Calculated properties

Th3Tl5 [Cmcm] was studied in DFT-r2SCAN, where its ΔHf equals -0.26 eV atom⁻¹.
Within DFT-PBEsol, WTi2VS8 [Cmm2] (biaxially strained by +3.6% in the (001) plane) is found to have an electronic DOS in a window of about ±0.4 eV centered on the Fermi energy of 0.594 states/eV per atom, an energy difference ΔE with respect to the unstrained lattice of 28.39 meV per atom and a mean in-plane stress (negative in compression) of 6.647 GPa.
Within DFT-PBE, ZnSnO3 [R3c] is found to have an a of 5.350 Å, a unit-cell edge length c of 14.22 Å, a mass per unit volume of 6.558 g/cm3, a ⟨dNN⟩ of 2.034 Å, a shortest O–X distance (X in the first shell) of 2.023 Å and a longest O–neighbour distance in the first coordination sphere of 2.358 Å. When ZnSnO3 (R3c) is measured, a = 5.262, c = 14.003 Å (powder).
WZrC2 [P3m1] was studied in r²SCAN+rVV10 (remark: doubtful: it includes the strain energy of another functional's geometry), where its ΔHf equals -0.10 eV atom⁻¹.
Within DFT-PBEsol, HfSiC2 [P6_3mc] (biaxially strained by +0.8% in the (0001) plane) is found to have an a of 3.369 Å, a unit-cell edge length c of 10.65 Å, a mass per unit volume of 7.318 g/cm3, a ⟨dNN⟩ of 1.948 Å, a shortest Hf–X distance (X in the first shell) of 2.079 Å and a longest Hf–neighbour distance in the first coordination sphere of 2.224 Å.
ordered CuIn0.5Ga0.5O2 [P-3m1] was studied in DFT-PBEsol, where its CBM effective mass equals 0.46 m₀.
Cu7AuIn4 [P-6m2] (under 8 GPa) was studied in DFT-PBE, where its electronic DOS in a window of about ±0.4 eV centered on the Fermi energy equals 0.196 states/eV per atom.
Within LAK, PdPtSn8 [C222] (+3% [100] uniaxial strain, lateral dimensions fixed) is found to have an energy difference ΔE with respect to the unstrained lattice of 6.810 meV per atom and a uniaxial stress (tension positive) of 2.686 GPa.